First-principles data

With GFN1-xTB (tight binding), we obtain for 10H-SiC in P3m1, No. 156 (-2% uniaxial strain parallel to [0001]) a volume of 11.1 Å³ per atom. Measurements on unstrained SiC (P3m1) find a volume of 10.34 Å³/atom (diffraction).
With PBE+D3(BJ), we obtain for TaWS2Se2 in P-6m2 a volume of 19.3 Å³ per atom.
Calculations on Cd2BeS2Se in Imm2, No. 44 with PET-OMAD-S (machine-learned potential) yield a volume of 21.8 Å³ per atom.
Calculations on Ge2SiC in P-4m2, No. 115 (-1% equibiaxial strain in (001)) with GFN1-xTB (tight binding) yield a volume of 17.8 Å³ per atom.
Calculations on BaSrTi2O6 in Fm-3m, No. 225 with PBE+U yield a volume of 12.7 Å³ per atom.
With PET-OMat-S (machine-learned potential), we obtain for SrHfO3 in Pm-3m, No. 221 (under an applied pressure of 20 GPa) a volume of 12.8 Å³ per atom.
With DFT (PBE), we obtain for cubic AgNbO3 a volume of 12.8 Å³ per atom. Measurements on AgNbO3 (Pbcm) find a volume of 12.15 Å³/atom (292 K, diffraction).
With LAK, we obtain for HfN in P6_3/mmc, No. 194 a volume of 12.2 Å³ per atom. In the lab, HfN (Fm-3m) shows a volume of 11.53 Å³/atom (diffraction).
Calculations on W6Mo in Fmmm (+2% biaxial strain in the (010) plane) with PET-OMat-S (machine-learned potential) yield a volume of 16.5 Å³ per atom.
With DFT-LDA, we obtain for Si2CGe in P3m1, No. 156 (+2% equibiaxial strain in (10-10)) a volume of 15.0 Å³ per atom.
Calculations on AuIn2Sn2Sb in R3m, No. 160 (-1.2% equibiaxial strain in (0001)) with r2SCAN meta-GGA yield a volume of 27.3 Å³ per atom.
With r2SCAN meta-GGA, we obtain for KCNSe in Pbcm, No. 57 a volume of 22.6 Å³ per atom.
Calculations on ThBiSe in P4/nmm with r2SCAN meta-GGA yield a volume of 28.4 Å³ per atom.
With PET-OMat-S (machine-learned potential), we obtain for Ga3AlSb2As2 in Pmm2, No. 25 a volume of 26.8 Å³ per atom.
Calculations on CaF2-type NiSi2 with SCAN yield a volume of 13.0 Å³ per atom. In experiments on NiSi2 (Fm-3m), the volume is 13.17 Å³/atom (diffraction).
Calculations on η2-AlCu (initial symmetry P-1) with DFT (PBE) yield a volume of 14.1 Å³ per atom. Experiment gives it a volume of 14.03 Å³/atom (diffraction).
Calculations on In2AlAs2Sb in P3m1 (at 1 GPa) with DFT-LDA yield a volume of 27.0 Å³ per atom.
Calculations on LaPd2P2 in I4/mmm, No. 139 (+2.4% equibiaxial strain in (001)) with PET-OMat-S (machine-learned potential) yield a volume of 18.2 Å³ per atom.
With GFN1-xTB (tight binding), we obtain for InGaAl2P4 in P3m1, No. 156 (P3m1 site ordering, fraction of unlike pairs = 30%) a volume of 22.8 Å³ per atom.
Calculations on CuGaO2 in P3m1, No. 156 with PBE+D3(BJ) yield a volume of 11.8 Å³ per atom. As measured, CuGaO2 (R-3m) has a volume of 11.32 Å³/atom (diffraction).
Calculations on GeS2 in P4_2/nmc, No. 137 (-1.5% equibiaxial strain in (001)) with PET-MAD-S 1.6+D3(BJ) (machine-learned potential) yield a volume of 22.0 Å³ per atom. In the lab, unstrained GeS2 (I-42d) shows a volume of 22.88 Å³/atom (diffraction).
Calculations on Nd2FeO4 in I4/mmm with DFT (PBEsol) yield a volume of 12.8 Å³ per atom.
With SevenNet-l3i5 (machine-learned potential), we obtain for Heusler MnPd2Sb in Fm-3m, No. 225 a volume of 16.9 Å³ per atom. Measurements on MnPd2Sb (Fm-3m) find a volume of 16.57 Å³/atom (diffraction).
Calculations on Ba2PbTiO6 in Pmm2, No. 25 with PET-OMAD-S (machine-learned potential) yield a volume of 14.4 Å³ per atom.
With DFT (PBE), we obtain for C15 ScAl2 in Fd-3m a volume of 18.2 Å³ per atom.
With PET-OMat-S (machine-learned potential), we obtain for Fe6CoPt in P4/mmm (+3% biaxial strain in the (001) plane) a volume of 12.6 Å³ per atom.
Calculations on Ti4NbN5 in R-3m, No. 166 (+1.5% uniaxial strain parallel to [0001]) with DFT-LDA yield a volume of 9.4 Å³ per atom.
Calculations on rock-salt CaO in Fm-3m (+2% biaxial strain in the (001) plane) with WC yield a volume of 14.0 Å³ per atom. As measured, unstrained CaO (Fm-3m) has a volume of 13.92 Å³/atom (298 K, diffraction).
Calculations on GaAl5P3As3 in P3m1, No. 156 (-2% equibiaxial strain in (0001)) with GFN1-xTB (tight binding) yield a volume of 21.1 Å³ per atom.
With DFT (PBEsol), we obtain for Fe2Ni2N in Cmmm, No. 65 a volume of 10.0 Å³ per atom.
Calculations on WSeTe in Cmc2_1, No. 36 with rev-vdW-DF2 yield a volume of 22.9 Å³ per atom.
Calculations on InAlO3 in R32, No. 155 (-1% equibiaxial strain in (10-10)) with DFT (PBEsol) yield a volume of 10.4 Å³ per atom.